Computed values

When a freestanding sheet of Hf3 Se8 Zr1 (space group #164) (2L) is calculated with r²SCAN+rVV10, the hole eff. mass (directional harmonic avg.) is 0.196 m₀.
We ran r²SCAN+rVV10 on S1 Se7 Sn4 (space group #156) and found that its hole eff. mass (directional harmonic avg.) is 0.569 m₀ and its energy of mixing ΔE_mix (reference states: SnS2 and SnSe2, both in space group P-3m1) is 3.307 meV atom⁻¹.
We ran LDA on H2 Ni1 O2 (space group #164) and found that its hole eff. mass (directional harmonic avg.) is 1.294 m₀ and its maximum atom-resolved spin moment is 1.575 μB. In experiments on H2 Ni1 O2 (P-3m1), the ordered moment is 2 μB (beta, brucite type, powder, for Ni, neutron diffraction).
We ran RPBE+D3 on S3 Se1 Si2 (space group #8) and found that its hole eff. mass (directional harmonic avg.) is 1.579 m₀.
We ran PBE on ScBiAl2O6 (space group R3) and found that its hole eff. mass (directional harmonic avg.) is 1.661 m₀, its G_VRH is 88.94 GPa, its VRH Young's modulus is 223.8 GPa, its highest phonon frequency at q = 0 for the cell used in the calculation is 692.6 cm^-1, its energy of mixing ΔE_mix (reference states: BiAlO3 and ScAlO3, both in space group R3c) is 39.09 meV atom⁻¹ and its ν_VRH is 0.258.
We ran PBEsol on Ba1 O6 Pb2 Zn3 (space group #5) and found that its hole eff. mass (directional harmonic avg.) is 1.526 m₀.
We ran PBE+D3(BJ) on In6 S1 Se3 Te2 (space group #8) and found that its hole eff. mass (directional harmonic avg.) is 0.133 m₀.
When a freestanding sheet of orthorhombic SnSe (space group #62) (4L) is calculated with rev-vdW-DF2, the hole eff. mass (directional harmonic avg.) is 0.273 m₀.
We ran r²SCAN on Al1 La1 Lu5 O12 Sc1 (space group #8) (remark: doubtful) and found that its hole eff. mass (directional harmonic avg.) is 2.494 m₀.
When Ge1 Mg1 O2 (space group #11) is calculated with PBE, the hole eff. mass (directional harmonic avg.) is 1.071 m₀ and the highest phonon frequency at q = 0 for the cell used in the calculation is 656.0 cm^-1.
We ran PBEsol on Ba2 C2 Cl1 I1 N2 S2 (space group #6) (remark: doubtful) and found that its hole eff. mass (directional harmonic avg.) is 1.197 m₀.
When Cd1 Mg1 Te3 Zn1 (space group #186) is calculated with PBEsol, the hole eff. mass (directional harmonic avg.) is 0.258 m₀, the G_VRH is 14.70 GPa, the VRH Young's modulus is 39.45 GPa, the c11 is 61.68 GPa and the c12 is 32.49 GPa.